## K in Im-3m
PBEsol+SOC results
average volume per atom: 70.8 Å³/atom
lab value: volume = 72.23 Å³/atom (78 K, diffraction)

## NbMo in Cmme
PET-MAD-S 1.6 (machine-learned potential) results
average volume per atom: 16.9 Å³/atom

## CuAl4 in I4/mmm
DFT-PBE results
average volume per atom: 15.3 Å³/atom

## AlB2-type TiB<sub>2</sub> in P6/mmm
DFT-PBEsol results
average volume per atom: 8.4 Å³/atom
lab value: volume = 8.55 Å³/atom (diffraction)

## hcp Re in P63/mmc
PET-OMAD-S (machine-learned potential) results
average volume per atom: 14.6 Å³/atom
lab value: volume = 14.71 Å³/atom (diffraction)

## rock-salt PbSe in Fm-3m, at 6 GPa
DFT-PBE results
average volume per atom: 27.0 Å³/atom
lab value: PbSe (Fm-3m) at ambient pressure: volume = 28.45 Å³/atom (120 K, diffraction)

## AlB2-type ZrB2 in P6/mmm, at 7.5 GPa
DFT (LDA) results
average volume per atom: 9.6 Å³/atom
lab value: ZrB2 (P6/mmm) at ambient pressure: volume = 10.18 Å³/atom (diffraction)

## rock-salt TiN in Fm-3m, +1% biaxial strain in the (110) plane
GFN1-xTB (tight binding) results
average volume per atom: 9.3 Å³/atom
lab value: unstrained TiN (Fm-3m): volume = 9.49 Å³/atom (diffraction)

## CoNiGe2 in P4/mmm
PET-OMat-S (machine-learned potential) results
average volume per atom: 12.8 Å³/atom

## AlPO4 in I-4, at 8 GPa
DFT (LDA) results
remark: doubtful: it relaxed to a cell whose proportions differ from the given one's by over 8%
average volume per atom: 10.4 Å³/atom
lab value: AlPO4 (P3121) at ambient pressure: volume = 12.86 Å³/atom (diffraction)

## wurtzite ZnO, at 8 GPa
Tersoff (force field) results
average volume per atom: 11.2 Å³/atom
lab value: ZnO (P63mc) at ambient pressure: volume = 11.90 Å³/atom (293 K, diffraction)

## LaB6 in Pm-3m, at 5 GPa
DFT-r2SCAN results
average volume per atom: 10.0 Å³/atom
lab value: LaB6 (Pm-3m) at ambient pressure: volume = 10.26 Å³/atom (diffraction)

## kotulskite (PdTe) in P6<sub>3</sub>/mmc, -2.4% uniaxial strain along [0001]
PET-OMat-S (machine-learned potential) results
average volume per atom: 21.8 Å³/atom
lab value: unstrained PdTe (P63/mmc): volume = 21.17 Å³/atom (diffraction)

## Al in Fm-3m
DFT-PBE results
average volume per atom: 16.5 Å³/atom
lab value: volume = 16.60 Å³/atom (diffraction)

## PtHfSi in F-43m
PET-OMat-S (machine-learned potential) results
average volume per atom: 18.8 Å³/atom
lab value: PtHfSi (Pnma): volume = 15.91 Å³/atom (diffraction)

## NbC in P6<sub>3</sub>/mmc
DFT-PBEsol results
average volume per atom: 11.0 Å³/atom
lab value: NbC (Fm-3m): volume = 11.16 Å³/atom (diffraction)

## ordered Mg<sub>0.5</sub>Zn<sub>0.5</sub>O in Cm
DFT-PBE results
average volume per atom: 12.3 Å³/atom

## wurtzite ZnS, -3% biaxial strain in the (0001) plane
DFT-r2SCAN results
average volume per atom: 18.8 Å³/atom
lab value: unstrained ZnS (P63mc): volume = 19.81 Å³/atom (diffraction)

## calcite-type ScBO<sub>3</sub>, at 1.5 GPa
PET-MAD-S 1.6 (machine-learned potential) results
average volume per atom: 9.9 Å³/atom
lab value: ScBO3 (R-3c) at ambient pressure: volume = 9.93 Å³/atom (diffraction)

## ordered Sc<sub>0.5</sub>Al<sub>0.5</sub>N in R-3m, -1.6% biaxial strain in the (0001) plane
PET-OMAD-S+D3(BJ) (machine-learned potential) results
average volume per atom: 9.3 Å³/atom

## 3C-SiC in F-43m, +2% biaxial strain in the (110) plane
DFT-PBE results
average volume per atom: 10.9 Å³/atom
lab value: unstrained SiC (F-43m): volume = 10.35 Å³/atom (diffraction)

## CuMo in P4/nmm
EAM (force field) results
remark: doubtful: it relaxed to a cell whose proportions differ from the given one's by over 8%
average volume per atom: 14.5 Å³/atom

## MoPt in Pmma, +1.5% biaxial strain in the (010) plane
DFT-r2SCAN results
average volume per atom: 15.5 Å³/atom

## AlB2-type ScB<sub>2</sub>, at 6 GPa
PET-MAD-S 1.6 (machine-learned potential) results
average volume per atom: 9.7 Å³/atom
lab value: ScB2 (P6/mmm) at ambient pressure: volume = 10.08 Å³/atom (diffraction)